{"formula": "rock-salt zirconium(III) nitride", "sg": "Fm-3m, #225", "xc": "LDA", "C33 [GPa]": 622, "C44 [GPa]": 126, "C66 [GPa]": 126, "experiment": "C44 138 GPa (295 K, neutron scattering)"}